Calculated properties

AlBNAs [R3m] by PBE+rVV10L (remark: without LO-TO splitting) -> top zone-centre optical mode 846 cm⁻¹
InGaAlP$_3$ [P3m1] by GFN1-xTB (tight binding) (remark: without LO-TO splitting) -> top zone-centre optical mode 379 cm⁻¹
hcp zinc [P6$_3$/mmc] by PBEsol (remark: without LO-TO splitting) -> top zone-centre optical mode 170 cm⁻¹; vs experiment: highest zone-centre phonon = 4.57 THz (hcp, 80 K, Γ3+ mode)
D022 titanium trialuminide, -0.8% axial strain in the [001] direction by PET-MAD-S 1.6 (machine-learned potential) (remark: without LO-TO splitting) -> top zone-centre optical mode 345 cm⁻¹
HgZnSSe [R3m] by Stillinger-Weber (force field) (remark: without LO-TO splitting) -> top zone-centre optical mode 425 cm⁻¹
cubic boron arsenide [F$\bar{4}$3m] by PBEsol (remark: without LO-TO splitting) -> top zone-centre optical mode 695 cm⁻¹; vs experiment: highest zone-centre phonon = 697.7 cm⁻¹ (zinc blende, single crystal, Raman spectroscopy)
rock salt scandium antimonide, at 4.5 GPa by PBEsol (remark: without LO-TO splitting) -> top zone-centre optical mode 245 cm⁻¹
HfRuNiSi2 [I-4m2] by PBEsol (remark: without LO-TO splitting) -> top zone-centre optical mode 547 cm⁻¹
Ti2CuAl [P3m1] by PBEsol (remark: without LO-TO splitting) -> top zone-centre optical mode 323 cm⁻¹
TaTiWC3 [I4mm] by PBEsol (remark: without LO-TO splitting) -> top zone-centre optical mode 714 cm⁻¹
SnCu$_2$Sb [P$\bar{6}$m2] by PET-OMat-S (machine-learned potential) (remark: without LO-TO splitting) -> top zone-centre optical mode 217 cm⁻¹
aluminum nitride, at 2 GPa by MEAM (force field) (remark: without LO-TO splitting) -> top zone-centre optical mode 817 cm⁻¹; vs experiment: AlN (F-43m): highest zone-centre phonon = 646 cm⁻¹ (film, infrared spectroscopic ellipsometry)